| formula | symmetry | case | theory | remark | result | experiment |
|---|---|---|---|---|---|---|
| yttrium nickel borocarbide | I4/mmm | Mn_Ni defect, dopant: Mn, 25% | GGA-PBE | - | density of electronic states g(E) within roughly 0.4 eV on either side of the Fermi level 0.435 states/eV per atom; spin polarization around the Fermi energy -36.66 %; net spin magnetization integrated over the cell 1.411 μ_B; max. atomic spin moment ms 1.612 μ_B | - |
| Zn2C(001) slab | P42/mnm | 8.2 Å slab | PBEsol+D3(BJ) | doubtful: it includes the strain energy of another functional's geometry | specific surface energy 2.02 J/m^2 | - |
| Hf5Si3 | P63/mcm | - | PW91 | - | density of electronic states g(E) within roughly 0.4 eV on either side of the Fermi level 0.490 states/eV per atom | - |
| HfZrSi2O8 | I-4 | F_O defect (site 1 of 2), substitution level 1/16 | GGA-PBE | - | substitutional energy 2.09 eV | - |
| B4C2SeS | - | ultrathin sheet | PET-OMAD-S (machine-learned potential) | - | highest zone-center phonon frequency of the computed cell 971.5 1/cm | - |
| orthorhombic calcium hydride(100) slab | - | 14.8 Å slab | GGA-PBE | - | slab thickness d between the centres of the outermost atoms 13.86 angstrom; closest atom–atom distance 2.175 angstrom | - |
| In3GaAlSb5 | R3m | (11-20) surface, 9.0 Å film | GGA-PBEsol | - | specific surface energy 0.46 J/m^2 | - |
| HfTiN | Cmmm | - | WC | - | density of electronic states g(E) within roughly 0.4 eV on either side of the Fermi level 0.473 states/eV per atom | - |
| RuAl2 | P-3m1 | - | r2SCAN meta-GGA | doubtful | ⟨vF⟩ 5.593 10⁵ m/s | - |
| In2SeS | R3m | Sb_S defect (site 1 of 2), substitution level 1/8 | rVV10 | - | calculated HOMO-LUMO gap 0.000 eV | - |
| HfTiN2 | P4/mmm | - | SCAN | - | density of electronic states g(E) within roughly 0.4 eV on either side of the Fermi level 0.394 states/eV per atom | - |
| K2RbCl3(110) slab | I4/mmm | 6.3 Å slab | PET-MAD-S 1.6+D3(BJ) (machine-learned potential) | - | specific surface energy 0.21 J/m^2 | - |
| alpha-nickel(II) sulfide(10-10) slab | P63/mmc | 6.0 Å slab | GGA-PBE | - | specific surface energy 0.34 J/m^2 | - |
| InAlP2 | P-4m2 | - | PBE0@PBE | - | calculated widest DOS gap near the Fermi level EF 2.928 eV; calculated HOMO-LUMO gap 2.928 eV | Al0.5In0.5P (alloy, F-43m): smallest direct gap 2.69 eV (film, 5 K) |
| NbMoSe2Te2 | P3m1 | substitutional vanadium impurity at the Mo site, substitution level 1/4 | PET-OMat-S (machine-learned potential) | doubtful: it includes the strain energy of another functional's geometry | substitutional energy -0.17 eV | - |
| Hf2Zr4CN5 | P3m1 | C_N[0] defect (site 2 of 5), pure-element reservoirs, 36-atom supercell | GGA-PBEsol | doubtful | defect formation energy 1.90 eV | - |
| face-centered cubic nickel(111) slab | - | 6.0 Å slab | AM05 | - | electron work function 4.88 eV | work function 5.3 eV ((111) face) |
| A15 niobium-germanium | - | V_Nb[0] defect, 32-site supercell, μ_Ge at the Ge-rich limit | GGA-PBE | - | defect formation energy 1.38 eV | - |
| HfZrGeSiO8 | I-4 | - | SevenNet-l3i5+D3(BJ) (machine-learned potential) | - | V/N 10.2 Å³ per atom | - |
| cubic indium arsenide(110) slab | F-43m | 17.2 Å slab | HSE06 hybrid DFT | - | calculated lowest direct bandgap 1.075 eV | bulk InAs (F-43m): band gap 0.36 eV (300 K) |
| boron nitride | P-6m2 | ultrathin sheet, 3-layer slab | GLLB-SC | - | effective mass of electrons 0.54 mₑ | - |
| HfZr4N5 | C2/m | O_N defect (site 2 of 3), substitution level 1/15 | MS2 | doubtful: it includes the strain energy of another functional's geometry | substitutional energy -1.52 eV | - |
| Sb3GaSeS3Te2 | Cm | - | rev-vdW-DF2 | doubtful: the gap is so narrow that the bands may be inverted | hole conductivity effective mass (directional harmonic mean) 0.427 mₑ | - |
| GaAl2PAs2(11-20) slab | P3m1 | 5.9 Å slab | GGA-PBEsol | - | specific surface energy 0.86 J/m^2 | - |